First-principles data

| Compound | Space group | Case | Functional | Remark | Result | experiment |
|---|---|---|---|---|---|---|
| AgGaSeTe | P4/mmm | - | MACE-MPA-0 (machine-learned potential) | - | mean atomic volume 24 A^3/atom | - |
| TiWO5 | Pmm2 | lattice fixed to that of HfWO5 | DFT (PBE) | - | nearest-neighbor distance averaged over all atoms 1.863 Å; avg. NN distance at the Ti site (5 neighbors) 1.961 Å | - |
| Sc2InAlO6 | P-6m2 | - | DFT (PBEsol) | - | computed direct band gap 2.741 eV | - |
| A15 V3Pt | - | - | DFT (PBE) | - | DOS near EF (about ±0.2 eV) 1.386 states/eV per atom | - |
| InGaAlAs3 | Imm2 | - | DFT-LDA | - | harmonic average of the effective mass of holes over crystal directions 0.092 m_0 | - |
| Mg2Zn3O5 | Imm2 | - | r²SCAN+D3(BJ) | - | average electron effective mass 0.28 m_0 | - |
| YbMg2Sb2 | P-3m1 | -1.5% (0001) biaxial strain | DFT (PBEsol) | - | mean atomic volume 27 A^3/atom | unstrained YbMg2Sb2 (P-3m1): volume 28.24 Å³/atom (diffraction) |
| Ge5Si9 | R3m | +1.5% strain along the [0001] axis, no transverse cell relaxation | DFT-LDA | - | harmonic average of the effective mass of holes over crystal directions 0.151 m_0; total energy per atom referenced to zero strain 2.669 meV per atom; uniaxial stress σ (positive in tension) 2.692 GPa | - |
| La2MoSbSe2 | P-4m2 | - | MACE-MPA-0 (machine-learned potential) | - | C11 91.21 GPa; C12 66.51 GPa; C13 43.92 GPa; C33 99.85 GPa; C44 -2.71 GPa | - |
| AuCu5Sn6 | C2/m | - | PET-OMat-S (machine-learned potential) | without LO-TO splitting | highest optical phonon frequency at Γ 205 cm^-1 | - |
| C2Si3 | R3m | - | PET-OMat-S (machine-learned potential) | - | heat of formation 0.5 eV per atom | - |
| Co2Au2In3Al3 | Pm | +2.4% (001) biaxial strain | MACE-MPA-0 (machine-learned potential) | - | mean atomic volume 18 A^3/atom | - |
| rutile tin dioxide | P42/mnm | +2% (001) biaxial strain | PET-MAD-S 1.6 (machine-learned potential) | without LO-TO splitting | highest optical phonon frequency at Γ 725 cm^-1 | unstrained SnO2 (rutile, P42/mnm): highest zone-centre phonon 777 cm⁻¹ (single crystal, B2g mode) |
| CdHgTe2 | P-4m2 | - | PET-OMat-S (machine-learned potential) | - | isotropic shear modulus μ (Hill approximation) 13.28 GPa; isotropic Young's modulus in the Voigt–Reuss–Hill (VRH) scheme 35.12 GPa; C11 55.21 GPa; C12 16.06 GPa; C13 27.72 GPa; C33 42.70 GPa | - |
| Mg4GeSiO8 | C2/m | lattice fixed to that of Mg4SnSiO8 | DFT (PBE) | doubtful | harmonic average of the effective mass of holes over crystal directions 3.180 m_0 | - |
| Ti4WN5 | Immm | - | rSCAN | - | DOS near EF (about ±0.2 eV) 0.428 states/eV per atom | - |
| TaNbTe4 | P-6m2 | pressurized to 4 GPa | rev-vdW-DF2 | - | mean atomic volume 25 A^3/atom | - |
| LaYO3 | P3m1 | at 5 GPa | DFT-LDA | - | mean atomic volume 14 A^3/atom | - |
| ZrMo2O8 | C2/c | +3% biaxial strain in the (010) plane | HSE06@PBE | - | computed direct band gap 4.605 eV | - |
| SnSi5 | Imm2 | - | GFN1-xTB (tight binding) | - | frequency of the lowest Γ-point optical mode (negative values denote imaginary frequencies) 73.41 cm^-1 | - |
| In2NAs | R3m | ε_[0001] = -1%, uniaxial | MACE-MPA-0 (machine-learned potential) | - | mean atomic volume 22 A^3/atom | - |
| δ-hafnium nitride | - | - | rev-vdW-DF2 | - | heat of formation -2.0 eV per atom | formation enthalpy -1.914 eV/atom (NaCl type) |
| NbWSi4 | C2/m | -1.5% uniaxial strain along [010] | PET-OMAD-S (machine-learned potential) | - | mean atomic volume 14 A^3/atom | - |
| Ba3HfTi2O9 | Amm2 | - | LAK | - | computed direct band gap 2.842 eV | - |